Calculated properties

According to GGA-PBE, Ga$_5$AlN$_6$ (Cm) (under biaxial strain of -2.4% in the (001) plane) has a volume per atom of 11 Å³ per atom.

At the GGA-PBEsol level, Ge$_3$Sn (P-3m1) ((0001) biaxial strain, ε$_∥$ = +1.6%, ε$_⊥$ = 0) shows a strain energy E$_s$ of 5.333 meV per atom and an average in-plane stress (tensile positive) of 2.131 GPa.

At the PET-OMAD-S (machine-learned potential) level, β-TaNO (P21/c) (-2.4% uniaxial strain along [001]) shows a volume per atom of 10 Å³ per atom. In the lab, unstrained TaNO (P21/c) shows a volume of 10.66 Å³/atom (diffraction).

According to PET-MAD-S 1.6 (machine-learned potential), Mg$_{14}$SnSb (Amm2) (remark: doubtful: it relaxed to a cell whose proportions differ from the given one's by over 8%) has a volume per atom of 23 Å³ per atom.

According to GGA-PBE, ZrTiNb$_2$N$_4$ (C2/m) (under uniaxial strain of +2% in the [100] direction) has a volume per atom of 11 Å³ per atom.

According to GGA-PBE, WTaO$_4$ (I-4m2) (at 12 GPa, starting from the I-4m2 structure) has a D(E) averaged from about 0.2 eV below to about 0.2 eV above E$_F$ of 0.207 states/eV per atom.

According to DFT-LDA, Pb$_2$ZrTiO$_6$ (PZT 50/50) (Pmm2) (remark: doubtful) has an orientationally averaged effective hole mass (harmonic average) of 0.556 m_0.

According to r²SCAN, LaAs$_3$O$_9$ (C222$_1$) has an effective mass of electrons of 0.66 m_0.

According to GGA-PBE, an isolated sheet of HfTaSe$_4$ (in-plane uniaxial ε = +1%, ⊥ shortest lattice translation) has a D(E) averaged from about 0.2 eV below to about 0.2 eV above E$_F$ of 0.373 states/eV per atom, a strain energy E$_s$ of 0.847 meV per atom and a uniaxial stress (tension positive) of 0.720 N/m.

According to r2SCANh, Sc$_3$InN$_4$ (Cmmm) has a calculated bandgap of 1.8 eV.

At the GGA-PBEsol level, TiSiC$_2$ (R3m) shows a C13 of 101.9 GPa, a C33 of 372.4 GPa, a C44 of 23.56 GPa and a Poisson's ratio ν$_H$ in the Hill approximation of 0.348.

At the optB88-vdW level, Li$_2$TaNbO$_6$ (R3) (under uniaxial strain of -3% in the [0001] direction) (remark: doubtful) shows an orientationally averaged effective hole mass (harmonic average) of 2.696 m_0.

At the GGA-PBE level, Re4Te7S (Cm) shows a D(E) averaged from about 0.4 eV below to about 0.4 eV above E$_F$ of 0.338 states/eV per atom.

At the MACE-MPA-0 (machine-learned potential) level, HgB$_2$TiO$_6$ (R-3) ((0001) biaxial strain, ε$_∥$ = +1.5%, ε$_⊥$ = 0) shows a strain energy E$_s$ of 5.070 meV per atom and an average in-plane stress (tensile positive) of 4.819 GPa.

According to SevenNet-l3i5 (machine-learned potential), antiperovskite Ti$_3$AlN (under uniaxial strain of +3% in the [110] direction) has a strain energy E$_s$ of 6.434 meV per atom and an applied uniaxial stress (σ > 0 for tension) of 4.786 GPa.

According to GGA-PBEsol, SbAgSn$_2$Bi$_2$ (P-6m2) (remark: doubtful: it includes the strain energy of another functional's geometry) has a heat of formation of 0.1 eV atom⁻¹.

According to r2SCAN+rVV10, CsFeS$_2$ (Immm) has a total magnetic moment per atom of 0.0 μB per atom.

According to GGA-PBEsol, NiGe$_2$ (nickel digermanide) (Cmce) (under biaxial strain of -2% in the (001) plane) (remark: doubtful) has a strain energy E$_s$ of 9.476 meV per atom.

At the GGA-PBEsol level, an isolated sheet of BiSbSe$_3$ (+2.25% equibiaxial in-plane strain) shows an orientationally averaged effective hole mass (harmonic average) of 0.809 m_0, a strain energy E$_s$ of 7.525 meV per atom and an avg. in-plane σ$_{2D}$ (tension > 0) of 1.842 N/m.

According to PBE+D3(BJ), trigonal ReW3S6Se2 (P3m1) has a volume per atom of 18 Å³ per atom.

At the DFT-LDA level, Cr5Te8 (C2/m) (-1% biaxial strain in the (001) plane) shows a volume per atom of 22 Å³ per atom.

At the PET-OMAD-S (machine-learned potential) level, ZnSiO3 (Ibam) (-2.25% biaxial strain in the (001) plane) shows a volume per atom of 13 Å³ per atom. Measurements on unstrained ZnSiO3 (C2/c) find a volume of 11.05 Å³/atom (diffraction).

At the r2SCAN+rVV10 level, HfSi$_4$C$_3$Ge$_2$ (R3m) shows a D(E) averaged from about 0.2 eV below to about 0.2 eV above E$_F$ of 0.283 states/eV per atom.

According to MACE-MPA-0 (machine-learned potential), Ti$_3$PtSi$_4$ (Pm) has a lowest optical phonon frequency at Γ (imaginary shown as negative) of 69.38 1/cm.